First-principles data

Calculations on MgCd3S4 (R3m) (-3% biaxial strain in the (10-10) plane) with r²SCAN yield a volume of 24.0 Å³/atom.
Calculations on the sodium indium selenide NaInSe$_2$ (#164) with HSE06 yield a volume of 24.2 Å³/atom. Experimentally, NaInSe2 (R-3m) has a volume of 23.79 Å³/atom (diffraction).
With HSE06, we obtain for the Cu-Pb-Bi compound CuPbBi (#216) (remark: without LO-TO splitting) a top optical phonon of 98 cm-1.
With WC, we obtain for TiV$_3$C$_2$P$_2$ (#156) an energy of formation of -0.89 eV/atom.